Computed values

tetragonal xenon(II) fluoride (space group I4/mmm), P = 6 GPa by HSE06+D3 => lattice parameter along the a axis 3.892 Å, cell length c 6.874 Å, mass density 5.399 g/cm3, mean distance to the closest neighbouring atom 1.990 Å, smallest first-neighbour distance of fluorine 1.990 Å, maximum distance from F to its first-shell neighbors 1.990 Å; vs observed: XeF2 (I4/mmm) at ambient pressure: a = 4.315, c = 6.99 Å (diffraction); XeF2 (body-centred tetragonal, I4/mmm) at ambient pressure: density = 4.32 g/cm³ (298 K)
half-Heusler HfPtGe by r2SCAN => lattice parameter along the a axis 6.138 Å, mass density 12.82 g/cm3, mean distance to the closest neighbouring atom 2.658 Å, smallest first-neighbour distance of platinum 2.658 Å, maximum distance from Pt to its first-shell neighbors 2.658 Å
Mg2Hg5Te7 (space group R3m) by r2SCAN => lattice parameter along the a axis 4.633 Å, cell length c 79.12 Å, mass density 6.587 g/cm3, mean distance to the closest neighbouring atom 2.829 Å
trigonal Zr3S2Te4 (space group P3m1) by rVV10 => lattice parameter along the a axis 3.898 Å, cell length c 19.55 Å, mass density 5.474 g/cm3, mean distance to the closest neighbouring atom 2.782 Å
hexagonal ZrWN2 (space group P-6m2) by r2SCAN => lattice parameter along the a axis 3.650 Å, cell length c 4.424 Å, mass density 9.861 g/cm3, mean distance to the closest neighbouring atom 2.107 Å
tetragonal RhSn2 (space group I4/mcm), (001) biaxial strain, ε = -1% by r2SCAN => lattice parameter along the a axis 6.370 Å, cell length c 5.759 Å, mass density 9.672 g/cm3, mean distance to the closest neighbouring atom 2.787 Å, smallest first-neighbour distance of rhodium 2.787 Å, maximum distance from Rh to its first-shell neighbors 2.880 Å; vs observed: unstrained RhSn2 (C16, I4/mcm): a = 6.4, c = 5.64 Å (above 500 C form); unstrained RhSn2 (CoGe2 type): density = 9.39 g/cm³ (low-temperature form)
rhombohedral Ir2Cu2Pd (space group R-3m) by r2SCAN => lattice parameter along the a axis 2.700 Å, cell length c 31.94 Å, mass density 15.27 g/cm3, mean distance to the closest neighbouring atom 2.629 Å
orthorhombic TaAu (space group Pmmn) by r2SCAN => lattice parameter along the a axis 3.138 Å, b lattice parameter 3.705 Å, cell length c 6.040 Å, mass density 17.87 g/cm3, mean distance to the closest neighbouring atom 2.838 Å
monoclinic Ga2BAlN3As (space group Pm) by r2SCAN => lattice parameter along the a axis 5.248 Å, b lattice parameter 3.234 Å, cell length c 5.592 Å, mass density 5.149 g/cm3, mean distance to the closest neighbouring atom 1.818 Å, lattice parameter β (conventional cell) 91.32 deg
tetragonal AgCu2AsTe4 (space group I-42m) by r2SCAN => lattice parameter along the a axis 6.162 Å, cell length c 11.81 Å, mass density 6.077 g/cm3, mean distance to the closest neighbouring atom 2.593 Å, smallest first-neighbour distance of tellurium 2.551 Å, maximum distance from Te to its first-shell neighbors 2.771 Å
trigonal ordered CdSe0.25Te0.75 (space group P3m1) by r2SCAN => lattice parameter along the a axis 4.562 Å, cell length c 14.92 Å, mass density 5.627 g/cm3, mean distance to the closest neighbouring atom 2.768 Å
hexagonal cobalt monotelluride (space group P6_3/mmc) by r2SCAN => lattice parameter along the a axis 3.865 Å, cell length c 5.328 Å, mass density 8.989 g/cm3, mean distance to the closest neighbouring atom 2.599 Å, mean bond length at the Co site for 8-fold coordination 2.615 Å; vs observed: a = 3.89 Å (NiAs type, nominal composition), density = 8.77 g/cm³ (B8)